Calculated properties

| crystal | symmetry | case | functional | result | experiment |
|---|---|---|---|---|---|
| KMgBH6 | I4/mmm | - | PET-MAD, harmonic (on a structure that the potential relaxed and DFT didn't) | lowest zone-center optical phonon frequency (MLIP, imaginary shown as negative) -161 1/cm; ω_max(Γ) (MLIP, no LO-TO splitting) 2436 1/cm; minimum phonon frequency over cell-doubling q-points with a machine-learned interatomic potential (negative values denote imaginary frequencies) -89 1/cm; largest imaginary phonon frequency from a machine-learning potential (given as negative, 0 if none) -161 1/cm; highest phonon frequency from a machine-learned interatomic potential 2449 1/cm | - |
| NaCl-type SnSe | - | - | HSE06 with spin-orbit coupling | offset of the lowest direct bandgap above the fundamental bandgap (HSE06 hybrid functional with spin–orbit interaction) 0.00 eV; HSE06 band gap reduction due to spin-orbit coupling -0.21 eV | - |
| K2WO4 | C2/m | - | HSE06 | calculated min. direct gap 6.40 eV | - |
| rutile MnF2 | - | - | r2SCAN+rVV10 | cell volume per atom 12.9 Å^3/atom | volume 13.10 Å³/atom (diffraction) |
| AgFe(CO3)2 | R-3 | - | r²SCAN | largest local moment 3.93 μB; magnetic polarization J 0.00 T; energy of the lowest non-ferromagnetic order relative to the ferromagnetic state -29.3 meV per magnetic atom | - |
| Ti2Co4GeAs | P4/mmm | - | r²SCAN | E_form -0.43 eV/atom | - |
| K2CrTcO6 | Fm-3m | - | r²SCAN | magnetic polarization J 0.00 T; Fermi-level spin polarization magnitude 0.0 % | - |
| RbLu2F7 | Cmmm | - | r2SCAN+rVV10 | E_form -4.17 eV/atom | - |
| Ti3BN | Cmcm | - | r²SCAN | bulk modulus 207 GPa | - |
| ErScCuZn | P4/nmm | - | PBEsol | cell volume per atom 18.7 Å^3/atom | - |
| Li2ZrN2 | P-3m1 | gap: HSE06 | the Bethe-Salpeter equation (on r2SCAN's bands) | BSE-calculated electron–hole binding energy of the lowest-lying spin-singlet exciton 0.219 eV; energy of the first bright exciton relative to the lowest singlet exciton 11 meV; total oscillator strength f_tot of the first bright exciton 3.07 per nm³; f_osc (first bright exciton, optimal polarization) 4.6 per nm³ | - |
| SmCuO3 | Pnma | - | r²SCAN | maximal altermagnetic spin-splitting energy 0.09 eV; average altermagnetic spin splitting 0.013 eV; energy gain of the most stable altermagnetic configuration over the lowest non-altermagnetic one 64.8 meV per magnetic atom | - |